{"compound": "C4H9Cl2F3O3PSSb", "space_group": "P21/c", "method": "MS-PBEl", "theoretical smallest direct gap [eV]": 4.457}
{"compound": "C4H6N6Se3", "space_group": "C2/c", "method": "PBE0", "theoretical smallest direct gap [eV]": 2.768}
{"compound": "La4Cu4O4SSe3", "space_group": "P4mm", "system": "-0.8% [110] uniaxial strain", "method": "evGW0@PBEsol", "theoretical smallest direct gap [eV]": 2.712}
{"compound": "Rb2TiBr4I2", "space_group": "C2/m", "method": "hybrid DFT (HSE06)", "theoretical smallest direct gap [eV]": 2.373}
{"compound": "Al3GaO4", "space_group": "C2", "system": "(001) in-plane biaxial strain of +1%", "method": "hybrid DFT (HSE06)", "theoretical smallest direct gap [eV]": 3.756, "median optical excitation energy [eV]": 8.370, "energy relative to the unstrained structure [meV atom⁻¹]": 2.319, "mean in-plane normal stress in the tension-positive convention [GPa]": 3.047}
{"compound": "Ca2GeS4", "space_group": "P21/m", "system": "-2.4% [001] uniaxial strain", "method": "SCAN+rVV10", "theoretical smallest direct gap [eV]": 2.588}
{"compound": "Ca6SO2Cl6", "space_group": "P-31m", "method": "DD-RSH-CAM", "theoretical smallest direct gap [eV]": 7.114}
{"compound": "HfZrSeO5", "space_group": "Pm", "system": "-1% [010] uniaxial strain", "method": "r2SCAN50", "theoretical smallest direct gap [eV]": 4.416}
{"compound": "GeSe2", "space_group": "I-42d", "system": "(001) in-plane biaxial strain of +1.6%", "method": "evGW@r2SCAN", "theoretical smallest direct gap [eV]": 3.541, "experiment": "unstrained GeSe2 (P21/c): band gap = 2.74 eV (at an unstated temperature)"}
{"compound": "RbK2Cu3As2", "space_group": "R-3m", "method": "hybrid DFT (HSE06)", "theoretical smallest direct gap [eV]": 2.028, "shear modulus (VRH average) [GPa]": 12.44, "Young's modulus (Voigt–Reuss–Hill average) [GPa]": 31.90, "C11 [GPa]": 40.41, "C12 [GPa]": 11.60, "C13 [GPa]": 17.89}
{"compound": "GaAlAs2", "space_group": "P3m1", "method": "QSGW", "theoretical smallest direct gap [eV]": 2.104}
{"compound": "Zn4SSe2Te", "space_group": "I-42m", "method": "hybrid DFT (HSE06)", "theoretical smallest direct gap [eV]": 2.338, "reciprocal of the direction-averaged inverse hole effective mass [mₑ]": 0.358}
{"compound": "Cs4CdSc2Cl12", "space_group": "R-3m", "system": "+3.38% [11-20]/[1-100] shear strain", "method": "DD-r2SCANH", "theoretical smallest direct gap [eV]": 6.685}
{"compound": "Zr4Fe2Pt2SbAs3", "space_group": "C2", "system": "(100) plane strained biaxially by -4.5%, remaining dimensions unchanged", "method": "vdW-DF3-opt2", "theoretical smallest direct gap [eV]": 1.527}
{"compound": "ilmenite LiNbO3", "system": "under uniaxial strain of +2.25% in the [1-100] direction, other dimensions fixed", "method": "QSGW", "theoretical smallest direct gap [eV]": 6.907, "experiment": "unstrained LiNbO3 (R3c): smallest direct gap = 4.3 eV (single crystal, 298 K, direct transition)"}
{"compound": "Li3MoO3Br3", "space_group": "R3", "method": "DD-r2SCANH", "theoretical smallest direct gap [eV]": 4.293}
{"compound": "CF4", "space_group": "Cmc21", "system": "under 3 GPa", "method": "PBEsol+D3", "theoretical smallest direct gap [eV]": 10.47}
{"compound": "SrCuSeF", "space_group": "P4/nmm", "system": "(001) in-plane biaxial strain of +1.5%", "method": "hybrid DFT (HSE06)", "theoretical smallest direct gap [eV]": 2.454, "median optical excitation energy [eV]": 6.992, "experiment": "SrCuSeF (P4/nmm): band gap = 2.8 eV (film, UV-vis-NIR optical transmission)"}
{"compound": "Rb2PbF2I4", "space_group": "I4/mmm", "system": "on the lattice of Cs2PbF2I4", "method": "hybrid DFT (HSE06)", "theoretical smallest direct gap [eV]": 1.296}
{"compound": "CTe2", "space_group": "Pbcn", "system": "under 2 GPa", "method": "hybrid DFT (HSE06)", "theoretical smallest direct gap [eV]": 0.784}
{"compound": "Pb2B2SiO7", "space_group": "P-421m", "method": "SCAN", "theoretical smallest direct gap [eV]": 3.637}
{"compound": "gamma-PbGe4O9", "method": "hybrid DFT (HSE06)", "theoretical smallest direct gap [eV]": 5.432}
{"compound": "ZnGa2SnO6", "space_group": "R3", "system": "+3% [11-20] uniaxial strain", "method": "SCAN", "theoretical smallest direct gap [eV]": 2.367}
{"compound": "Cs2SeS2", "space_group": "Cmc21", "method": "M06-2X", "theoretical smallest direct gap [eV]": 4.441}
{"compound": "CuAuAl2Se4", "space_group": "I-4", "system": "under 2 GPa", "method": "hybrid DFT (HSE06)", "theoretical smallest direct gap [eV]": 1.891, "reciprocal of the direction-averaged inverse hole effective mass [mₑ]": 0.496}
{"compound": "CaAl2O4", "space_group": "P21/m", "method": "hybrid DFT (HSE06)", "theoretical smallest direct gap [eV]": 6.902}
{"compound": "SrLiSeF", "space_group": "P4/nmm", "method": "hybrid DFT (HSE06)", "theoretical smallest direct gap [eV]": 4.134}
{"compound": "SiCl4", "space_group": "I-43m", "system": "under 0.5 GPa", "method": "HSE06+D3", "theoretical smallest direct gap [eV]": 7.564, "reciprocal of the direction-averaged inverse hole effective mass [mₑ]": 2.100}
{"compound": "C4H6N4O3S2", "space_group": "P-1", "system": "under 2 GPa", "method": "r2SCAN+D3(BJ)", "theoretical smallest direct gap [eV]": 3.499}
{"compound": "C2H3P", "space_group": "Cmc21", "method": "r2SCAN+rVV10", "theoretical smallest direct gap [eV]": 3.535}
{"compound": "In6AsSb5", "space_group": "Pmm2", "method": "hybrid DFT (HSE06)", "theoretical smallest direct gap [eV]": 0.169}
{"compound": "ZnAt2", "space_group": "I-42d", "method": "DFT (r2SCAN)", "theoretical smallest direct gap [eV]": 2.355}